Computed values

## pyrite-type silicon diphosphide [Pa-3, cubic]
DFT (PBEsol) results
volume: 15.4 A^3/atom
expt.: volume = 15.36 Å³/atom (diffraction)

## tetragonal TaAg8 [I4/mmm, tetragonal], P = 8 GPa
DFT (PBEsol) results
volume: 16.0 A^3/atom

## Zr2Hf2PtSe10 [P3m1], +1.5% uniaxial strain along [11-20]
rev-vdW-DF2 results
volume: 24.5 A^3/atom

## orthorhombic Si3GeC2 [Cmc21, orthorhombic], uniaxial [100] strain of +0.5%
DFT (PBEsol) results
volume: 13.3 A^3/atom

## orthorhombic TiCo6Al6 [Immm, orthorhombic]
EAM (force field) results
remark: doubtful: it relaxed to a cell whose proportions differ from the given one's by over 8%
volume: 14.6 A^3/atom

## hexagonal Y3Ni2Cu3 [P-62m, hexagonal]
DFT (r2SCAN) results
volume: 18.2 A^3/atom

## tetragonal Ir8Ge [I4/mmm, tetragonal], +2% biaxial strain parallel to (110)
PET-OMat-S (machine-learned potential) results
volume: 14.8 A^3/atom

## trigonal PbZn7O8 [P3m1, trigonal]
DFT (r2SCAN) results
volume: 12.8 A^3/atom

## tetragonal Np2Rh2Sn [P4/mbm, tetragonal]
PET-OMat-S (machine-learned potential) results
volume: 20.8 A^3/atom

## tetragonal ScFe2AlO6 [P4/mmm, tetragonal]
optPBE-vdW results
volume: 10.4 A^3/atom

## Mn2Ga5 [P4/mbm], at 3 GPa
DFT (PBEsol) results
volume: 14.0 A^3/atom
expt.: Mn2Ga5 (P4/mbm) at ambient pressure: volume = 15.19 Å³/atom (293 K, diffraction)

## ZrSe2 [R-3m]
vdW-DF3-opt2 results
volume: 25.9 A^3/atom

## tetragonal Li2RaTiSe4 [I-42m, tetragonal]
DFT (PBEsol) results
volume: 26.2 A^3/atom

## trigonal YLuAl2O6 [P-3m1, trigonal]
DFT (r2SCAN) results
volume: 11.5 A^3/atom

## orthorhombic CrCo3 [Pmmn, orthorhombic]
DFT (PBEsol) results
remark: doubtful
volume: 10.2 A^3/atom

## orthorhombic TaNbCr2Mo2 [Imm2, orthorhombic]
PET-OMat-S (machine-learned potential) results
volume: 15.6 A^3/atom